Simulation summary

Within HSEsol, paraelectric LiNbO3 (R-3c) is found to have a calculated bandgap of 3.81 eV. In experiments on LiNbO3 (R3c), the band gap is 4.0 eV (approximate value).
ZrGeO4 (zirconium germanate) (P-4m2) was studied in GGA-PBE, where its calculated bandgap equals 0.95 eV.
Ba4AlGa3Si4H4 (P3m1) was studied in HSE06, where its calculated bandgap equals 0.92 eV.
CaZnBr4 (calcium zinc bromide) (P2/m) was studied in LDA, where its calculated bandgap equals 2.63 eV.
LaScBiAlO6 (R3) (+5.4% shear strain between [11-20] and [1-100]) was studied in GGA-PBE, where its calculated bandgap equals 2.39 eV.
Within HSE06@PBE, InGaS2 (indium gallium sulfide) (P6_3mc) (fixed InGaSe2 cell) is found to have a calculated bandgap of 1.16 eV.
CoAuSn8 (C222) (-3% uniaxial strain along [100], other dimensions held) was studied in GGA-PBE, where its calculated bandgap equals 0.00 eV.
cubic STO (Pm-3m) (+1% equibiaxial strain in (001)) was studied in GGA-PBE, where its calculated bandgap equals 1.85 eV. Experimentally, SrTiO3 (Pm-3m) has a band gap of 3.26 eV (an indirect gap, at a low temperature, by optical absorption, on a single crystal).
Within r²SCAN, orthorhombic SiS2 (Ibam) is found to have a calculated bandgap of 2.96 eV.
Mg2GeSiO6 (R3) (+0.5% equibiaxial strain in (0001)) was studied in r²SCAN, where its calculated bandgap equals 5.27 eV.
RbBa2PCl2 (P-6m2) was studied in PBE+D3(BJ), where its calculated bandgap equals 1.29 eV.
PbCaTi2O6 (lead calcium titanium oxide) (I-42m) was studied in PBE0, where its calculated bandgap equals 3.75 eV.
Within HSE06@PBE, GeO2 (germania) (I4_1/amd) is found to have a calculated bandgap of 4.15 eV. Experimentally, GeO2 (rutile, P42/mnm) has a band gap of 4.68 eV (10 K, optical absorption).
Within GW (G₀W₀@PBE), Ge2SSe (Pmn21) (+2.4% biaxial strain in the (010) plane, other dimensions held) is found to have a calculated bandgap of 1.55 eV. Measurements on unstrained Ge2SSe (alloy, Pnma) find a band gap of 1.38 eV (polarised absorption and photoreflectance).
Within HSE06@PBE, a free-standing 2D crystal of BN (boron nitride) (in-plane εxx = εyy = +1%) is found to have a calculated bandgap of 5.67 eV.
A sheet of HfSe2 (+4% biaxial strain in its plane) was studied in HSE06, where its calculated bandgap equals 1.73 eV.
Within GW (G₀W₀@PBEsol), Cu2InAlO4 (P-3m1) is found to have a calculated bandgap of 1.87 eV.
Within optB88-vdW, MoSeTe (P-6m2) is found to have a calculated bandgap of 0.37 eV.
Li8GeO6 (R-3) (+0.8% biaxial strain in the (0001) plane) was studied in GGA-PBE, where its calculated bandgap equals 4.20 eV.
Within LDA, InY2AlN4 (indium yttrium aluminum nitride) (P3m1) (-1% equibiaxial strain in (0001)) is found to have a calculated bandgap of 1.29 eV.
Within r²SCAN, zinc-blende gallium arsenide (F-43m) is found to have a calculated bandgap of 0.96 eV. In the lab, GaAs (F-43m) shows a band gap of 1.4 eV (cubic, 298 K).
rhombohedral potassium hexafluoroarsenate (uniaxial [11-20] strain of +3%, laterally clamped) was studied in mBJ, where its calculated bandgap equals 7.96 eV.
alpha-beryllium chloride (Ibam) (+2.4% equibiaxial strain in (001)) was studied in rVV10, where its calculated bandgap equals 6.15 eV.
Within HSE06@PBE, Na2HCl (R-3m) is found to have a calculated bandgap of 5.08 eV.